DFT results

When a neutral silicon vacancy (site 1 of 2) in O8 Sc1 Si2 Ta1 (I-4m2, tetragonal) (36 atoms per supercell, pure elements as reference) is calculated with DFT (LDA) (remark: doubtful: it includes the strain energy of another functional's geometry), the formation enthalpy is 11.97 eV.

When the (100) surface of RuSe2 (Pnnm) (4.9 Å film) is calculated with DFT-PBE, the surface energy is 1.55 J/m^2.

When Bi1 La1 Sr1 (I4/mmm, tetragonal) is calculated with DFT-PBE, the calculated band gap Eg is 0.00 eV.

Experimentally, CdSe (phase not stated) has an ionisation energy of 6.62 eV (single crystal, (110) face, 1x1 surface). We ran MS2 on zinc-blende cadmium selenide(110) surface (F-43m, cubic) (thickness t = 6.6 Å) and found that its valence band maximum below the vacuum level is 5.77 eV.

When Au2 In1 Sc1 (Fm-3m, cubic) is calculated with DFT-PBEsol, the E_f is -0.66 eV/atom.

Experiment gives undoped B1 Cl2 K1 O3 Zn2 (R32) an optical gap of 6.42 eV (UV absorption edge). We ran DFT-PBE on chlorine-site selenium in B1 Cl2 K1 O3 Zn2 (R32, rhombohedral) (sublattice concentration 1/8) and found that its calculated width of the largest electronic gap close to EF is 3.148 eV and its calculated gap between the highest occupied and lowest unoccupied levels is 0.000 eV.

We ran DFT-PBEsol on a neutral magnesium vacancy in normal spinel magnesium gallate (28 atoms/cell) and found that its net μ_spin per cell is 2 Bohr magnetons and its largest single-site spin moment (m_max) is 0.413 Bohr magnetons.

We ran DFT-r2SCAN on Ba1 Na1 P1(10-10) surface (P-62m, hexagonal) (thickness t = 13.6 Å) and found that its E_vac − E_CBM is 1.50 eV.

We ran revPBE on a nanosheet of Cd1 Cl4 Zn1 and found that its E_vac − E_CBM is 3.65 eV.

When a (110)-oriented film of GaSb (gallium antimonide) (around 11 angstroms thick, outermost antimony swapped out for bismuth) is calculated with DFT-PBEsol, the E_vac − E_CBM is 3.89 eV.

We ran PET-MAD-S 1.6 (machine-learned potential) on Al1 In2 P2 Sb1(11-20) surface (P-3m1, trigonal) (thickness t = 3.8 Å) and found that its surface energy is 0.41 J/m^2.

We ran DFT (LDA) on Cd1 O6 Sn5 (Pmm2, orthorhombic) and found that its volume per atom is 16.6 Å³ per atom.

We ran rev-vdW-DF2 on a neutral niobium antisite on the hafnium site in C3 Hf1 Nb1 Ta1 (Imm2, orthorhombic) (30 atoms/cell) and found that its density of states within about 0.4 eV of the Fermi energy is 0.301 states/eV per atom.

We ran DFT-PBEsol on C5 Hf3 Zr2(010) surface (Immm, orthorhombic) (thickness t = 6.9 Å) and found that its work function Φ is 3.97 eV.

When Ge2 S3 Sb2 Se2 (Cm, monoclinic) is calculated with DFT-PBE, the mass per unit volume is 4.603 g/cc, the average distance from each atom to its closest neighbor is 2.557 Å, the a-axis lattice constant is 12.89 Å, the b-axis length is 5.559 Å, the c lattice constant is 9.088 Å and the β angle of the conventional unit cell is 134.6 deg.

When ScAlO3 (perovskite, Pnma) is measured, the shear modulus is 140 GPa (isotropic aggregate). When ScAlO3 (R32) is calculated with MACE-MPA-0 (machine-learned potential), the G_VRH is 97.55 GPa, the isotropic Young's modulus in the Voigt–Reuss–Hill (VRH) scheme is 249.9 GPa, the C11 is 350.8 GPa, the C12 is 144.8 GPa, the C13 is 108.7 GPa and the C33 is 297.8 GPa.

When carbon-site chlorine in C1 Hf2 N2 Ti1 (P3m1, trigonal) (sublattice concentration 1/4) is calculated with r2SCAN+rVV10 (remark: doubtful: it includes the strain energy of another functional's geometry), the substitution energy E_sub is 2.23 eV.

When a nanosheet of Sb1 Sc1 Se2 Te1 (R3m, rhombohedral) (1 monolayer) is calculated with MACE-MPA-0+D3(BJ) (machine-learned potential), the cleaving energy is 0.51 J/m^2.

When B6 N5 P1 (P31m, trigonal) is calculated with DFT-PBE, the E_f is -0.95 eV/atom.

When a nanosheet of Au1 Ga1 S2 (R3m, rhombohedral) (1 monolayer) is calculated with revPBE+D3(BJ) (remark: doubtful: it includes the strain energy of another functional's geometry), the E_f is -0.15 eV/atom.

In experiments on bulk ZnS (2H, P63mc), the band gap is 3.91 eV (2 K, gap at Gamma). When wurtzite zinc sulfide(11-20) surface (thickness t = 7.6 Å) is calculated with PBE+D4, the calculated band gap Eg is 2.80 eV.

We ran DFT-PBE on a neutral titanium antisite on the silicon site (10-fold site) in Ni1 Si4 Ti1 (R-3m, rhombohedral) (24 atoms per supercell, pure elements as reference) and found that its formation enthalpy is -0.19 eV.

When the (100) surface of vanadium dioxide(R) (thickness t = 6.8 Å) is calculated with DFT-r2SCAN, the surface energy is 0.84 J/m^2.

We ran DFT (LDA) on InGaSeTe (R3m) and found that its CBM effective mass is 0.06 m_0.

When a nanosheet of sudovikovite (platinum diselenide) (2 ML) is calculated with DFT-r2SCAN, the calculated smallest direct gap is 1.047 eV.

When TiWTa2Ge4Si4 (C222) is calculated with PET-OMAD-S (machine-learned potential), the aggregate shear-wave velocity VS is 3.424 km s⁻¹ and the elastic Debye temperature θD is 460.7 K.

We ran DFT-PBEsol on Ba1 O6 Sn1 Sr1 Ti1 (I-4, tetragonal) (remark: doubtful) and found that its harmonic mean of the directional hole effective masses is 1.222 m_0.

When the (001) surface of austenite (iron) (thickness t = 14.0 Å) is calculated with DFT-PBEsol (remark: not the ground state), the total magnetic moment per atom is 2.44 Bohr magnetons per atom.

We ran PET-MAD-S 1.6 (machine-learned potential) on zinc-blende SiGe (F-43m, cubic) and found that its volume per atom is 21.4 Å³ per atom.

We ran PW91 on Ga5AlN6 (P31m) (remark: doubtful: it includes the strain energy of another functional's geometry) and found that its E_f is -0.79 eV/atom.

We ran DFT-PBEsol on the (010) surface of HfZrO4 (HZO) (P2_1/c, monoclinic) (thickness t = 9.7 Å) and found that its E_vac − E_CBM is 3.61 eV.

When a neutral silicon vacancy (site 2 of 2) in Hf1 O8 Si2 Zr1 (I-4m2, tetragonal) (36 atoms per supercell, pure elements as reference) is calculated with DFT-PBE, the formation enthalpy is 14.58 eV.